Mn2Al3Si3O11(OH)3 (P21/m) by revPBE -> lattice constant a 8.846 Å, lattice constant b 5.855 Å, lattice constant c 9.865 Å, cell angle β 109.67 degrees
monoclinic nickel tungstate by HSEsol -> volume 10.4 Å³ per atom [observed: volume = 10.65 Å³/atom (diffraction)]
potassium tetrasilicate wadeite by optB88-vdW -> volume 12.2 Å³ per atom [observed: volume = 12.00 Å³/atom (diffraction)]
hexagonal Laves phase ScFe₂ (P6₃/mmc, no. 194) by DFT (PBE) -> energy of formation -0.26 eV per atom
huntite-type gadolinium iron borate by rev-vdW-DF2 (remark: in its own antiferromagnetic order) -> net moment 0.00 μB per atom
calcium tantalum oxynitride (CaTaO₂N) (Pmc2₁, no. 26) by HSEsol -> volume 12.0 Å³ per atom
K₂EuSiSe₅ (P2₁/c, no. 14), cell and ions relaxed in r2SCAN+rVV10 by r²SCAN+rVV10 with independent particles and HSE06's gap, where absorption reaches 1 per μm -> calculated optical gap 2.01 eV [observed: band gap = 2.0 eV (monoclinic)]
RhAs3 (Im-3) by PBE0 -> volume 18.9 Å³ per atom [observed: volume = 18.86 Å³/atom (diffraction)]
monoclinic neodymium phosphate by SCAN -> lattice constant a 6.393 Å, lattice constant b 6.966 Å, lattice constant c 8.131 Å, cell angle β 126.24 degrees [observed: b = 6.95 Å (diffraction, on the paper's own axes)]
mercuric chloride (HgCl₂) (Pnma, no. 62), cell and ions relaxed in r2SCAN+rVV10 by QSGW with the vertex -> calculated band gap 5.63 eV [observed: band gap = 4.4 eV]
Ba₃Er₂P₄S₁₆ (Pbcn, no. 60) by vdW-DF2 -> volume 26.9 Å³ per atom [observed: volume = 24.56 Å³/atom (293 K, diffraction)]
rhombohedral Bi2Te3 (R-3m) by BEEF-vdW -> calculated band gap 0.70 eV [observed: band gap = 0.15 eV (300 K)]
ErAu₂ (I4/mmm, no. 139), based on the r2SCAN crystal structure by RPA -> energy of formation -0.90 eV per atom
ZnSO₄·7H₂O (P2₁2₁2₁, no. 19) by HSE06+D3 -> isotropic shear modulus 12.5 GPa, isotropic Young's modulus 32.8 GPa, isotropic Poisson's ratio 0.310, elastic constant C11 42.0 GPa, elastic constant C12 22.9 GPa, elastic constant C13 22.4 GPa
antifluorite sodium oxide by DFT (r2SCAN) -> calculated least direct gap 2.62 eV
copper nitride (Cu₃N) (Pm3̄m, no. 221) by optB86b-vdW -> lattice constant a 3.803 Å [observed: a = 3.814 Å (anti-ReO3 type, 130 K)]
calcite-type manganese carbonate by RPBE -> isotropic shear modulus 35.6 GPa, isotropic Young's modulus 93.6 GPa, isotropic Poisson's ratio 0.313, elastic constant C11 163 GPa, elastic constant C12 73.4 GPa, elastic constant C13 50.4 GPa [observed: C11 = 224 GPa (Brillouin scattering), C12 = 93 GPa (Brillouin scattering), C13 = 76 GPa (Brillouin scattering)]
Fe7C3 (Pnma) by hybrid DFT (HSE06) (remark: it relaxed far from the starting structure) -> lattice constant a 4.782 Å, lattice constant b 6.675 Å, lattice constant c 12.521 Å [observed: a = 4.537, b = 6.892, c = 11.913 Å (diffraction, on the paper's own axes)]
B2 ScRu (Pm3̄m, no. 221) by MACE-MPA-0 (a learned potential that was trained on PBE), at its own relaxed structure and not DFT's -> volume 16.6 Å³ per atom [observed: volume = 16.43 Å³/atom (diffraction)]
Ba₈Sn₄S₁₅ (Pca2₁, no. 29) by PBE+D3 -> calculated band gap 1.95 eV [observed: band gap = 2.31 eV (orthorhombic)]
1T-nickel ditelluride by rVV10 -> energy of formation -0.17 eV per atom [observed: formation enthalpy = -21 kcal/mol (298 K)]
rock-salt cobalt(II) oxide by rev-vdW-DF2 (remark: the mean of the levels into which its lower symmetry splits it) -> TO phonon at Γ 360 cm⁻¹ [observed: zone-centre TO phonon = 349 cm⁻¹ (infrared)]
higher manganese silicide Mn₁₅Si₂₆ by r²SCANh -> calculated band gap 0.45 eV [observed: band gap = 0.7 eV (single crystal, thermal gap, extrapolated to 0 K, corrected for MnSi precipitates, resistivity vs temperature)]
zinc molybdate (ZnMoO₄) (P1̄, no. 2) by PBE0 -> calculated band gap 6.08 eV [observed: optical gap = 3.96 eV (roughly, as the cut-off of a 2 mm thickness, at an unstated temperature, by optical transmission, on a single crystal)]